Computed values

Task: estimate the DFT-r2SCAN result for BaCaGe₆Ir₂ [Amm2, No. 38].
Answer: bulk modulus 94 GPa

Task: estimate the DFT-HSE06 result for Cd₄MgS₂Se₃ [R3m, No. 160] (-3% uniaxial strain along [0001]).
Answer: volume 26.7 Å³/atom

Task: estimate the DFT-PBEsol result for CdS₃Zn₂ [Cc, No. 9].
Answer: formation energy -0.76 eV/atom

Task: estimate the BEEF-vdW result for PtSb₂ [Fm-3m, No. 225].
Answer: formation energy -0.24 eV/atom
In experiments on PtSb2 (Pa-3), the formation enthalpy is -159.6 kJ/mol (powder, high-temperature direct synthesis calorimetry).

Task: estimate the PBEsol+D3(BJ)-ATM result for AgCsMgTe₂ [I-4m2, No. 119].
Answer: lowest optical phonon at the zone centre (negative if imaginary) 51.39 cm⁻¹, mean electronic relative permittivity 6.666, long-wavelength refractive index (mean over directions) 2.582 and birefringence (extraordinary less ordinary index) -0.092

Task: estimate the DFT-PBEsol result for CdPb₃S₃Se [R3m, No. 160] (remark: without LO-TO splitting).
Answer: highest zone-center phonon frequency 235 cm-1

Task: estimate the PET-OMat-S (machine-learned potential) result for Cr₂MnS₄ [P-1, No. 2] (remark: doubtful).
Answer: shear modulus (Hill average) 35.07 GPa, Young's modulus (Hill average) 89.36 GPa, highest zone-centre vibration of the computed cell 327.4 cm⁻¹, Poisson's ratio (Hill average) 0.274, longitudinal speed of sound in a polycrystal 5.397 km/s and transverse speed of sound in a polycrystal 3.010 km/s

Q: What does DFT-r2SCAN give for CoIrNbRu [Pmmm, No. 47] (at 1.5 GPa)?
A: The lowest optical phonon at the zone centre (negative if imaginary) is 144.7 cm⁻¹.

Q: What does DFT-r2SCAN give for Ge7C [Amm2]?
A: The lattice constant a is 3.834 Å, the lattice constant b is 7.666 Å, the lattice constant c is 10.87 Å, the density is 5.409 g/cm³ and the mean distance to the nearest neighbour is 2.239 Å.

Q: What does DFT-HSE06 give for AlCa [P6₃/mmc, No. 194] (remark: doubtful)?
A: The density of states within about 0.2 eV of the Fermi level is 0.291 states/eV per atom.

Q: What does DFT-r2SCAN give for AsPTa₂ [Cm, No. 8]?
A: The formation energy is -0.83 eV/atom.

Q: What does PET-OMat-S (machine-learned potential) give for Cd₃Hg₃S₂Se₄ [P-3m1, No. 164] (on the lattice of Cd3Sn3S2Se4)?
A: The lowest optical phonon at the zone centre (negative if imaginary) is -89.73 cm⁻¹.

Task: estimate the rVV10 result for SbSc₃Se₂Te₄ [R3m, No. 160].
Answer: mean electron effective mass 0.78 m_e

Q: What does DFT (LDA) give for Ag₂ScSi₂ [I4/mmm, No. 139]?
A: The density of states within about 0.2 eV of the Fermi level is 0.291 states/eV per atom.

Q: What does DSH give for Na2AgSb [Cmcm]?
A: The calculated band gap is 1.16 eV.

Task: estimate the MS0 result for Pb2SrS3 [P-3m1].
Answer: volume 27.1 Å³/atom

Q: What does DFT-HSE06 give for Au₂MgZn [P4/mmm, No. 123] (on the lattice of Au2AgZn) (remark: without LO-TO splitting)?
A: The highest zone-center phonon frequency is 229 cm-1.

Q: What does DFT-HSE06 give for Pb₄S₂SeTe [P4mm, No. 99] (+4.5% uniaxial strain along [100], other dimensions held)?
A: The mean distance to the nearest neighbour is 2.896 Å, the shortest distance from S to its first shell of neighbours is 2.772 Å and the longest distance from S to its first shell of neighbours is 3.178 Å.

Q: What does DFT-HSE06 give for CuPdZr₂ [P4/mmm, No. 123]?
A: The volume is 18.0 Å³/atom.

Task: estimate the DFT-HSE06 result for Al₁₀MoNb [P312, No. 149].
Answer: formation energy -0.27 eV/atom

Q: What does DFT-PBEsol give for InPd₃ [Pm-3m, No. 221] (+1% uniaxial strain along [001])?
A: The density of states within about 0.2 eV of the Fermi level is 0.828 states/eV per atom, the mean Fermi velocity is 3.502 10⁵ m/s, the energy relative to the unstrained cell is 0.273 meV/atom and the uniaxial stress, positive in tension is 0.631 GPa.

Q: What does DFT-HSE06 give for TaWSe3Te [P3m1] (+3% biaxial strain in the (0001) plane, other dimensions held)?
A: The calculated band gap is 0.00 eV.

Q: What does DFT-r2SCAN give for Li2YSbTe4 [P2/m]?
A: The lattice constant a is 7.486 Å, the lattice constant b is 4.340 Å, the lattice constant c is 7.563 Å, the density is 5.274 g/cm³, the mean distance to the nearest neighbour is 3.059 Å and the β of the conventional cell is 109.6 °.

Task: estimate the DFT-HSE06 result for CaGa₂Si₂ [P-3m1, No. 164].
Answer: calculated band gap 0.00 eV

Q: What does DFT (LDA) give for AsCHfTi [P6₃mc, No. 186] (on the lattice of TiNbCAs)?
A: The density of states within about 0.2 eV of the Fermi level is 0.628 states/eV per atom.

Task: estimate the DFT-PBEsol result for Ti3CN2 [I4/mmm] (remark: without LO-TO splitting).
Answer: highest zone-center phonon frequency 635 cm-1

Q: What does DFT-PBEsol give for KMg2Cd2Sb3 [R-3m]?
A: The bulk modulus is 30 GPa.

Task: estimate the GFN1-xTB (tight binding) result for InGa5As6 [P31m] (remark: without LO-TO splitting).
Answer: highest zone-center phonon frequency 242 cm-1

Task: estimate the DFT (LDA) result for Co₄NiPt [P6/mmm, No. 191] (at 3 GPa).
Answer: net magnetic moment 1.31 μB/atom

Task: estimate the vdW-DF-cx result for AgCu₇ [P4/mmm, No. 123] (remark: doubtful: it includes the strain energy of another functional's geometry).
Answer: formation energy 0.05 eV/atom

Task: estimate the DFT-PBEsol result for Cl₂CsLi [P4/nmm, No. 129].
Answer: lowest optical phonon at the zone centre (negative if imaginary) 33.13 cm⁻¹

Task: estimate the DFT-PBEsol result for ILa₂Zn₂ [P-6m2, No. 187] (remark: without LO-TO splitting).
Answer: highest zone-center phonon frequency 209 cm-1